Calculated properties

At the PBE level, orthorhombic LiCoPO4 (lithium cobalt phosphate) (Pnma) (uniaxially strained by +1.5% along [010]) shows a net magnetization of 0.43 μB/atom. As measured, unstrained LiCoPO4 (olivine, orthorhombic, Pnma) has a saturation moment per atom of 0.5143 μB (along b, pulsed-field magnetization).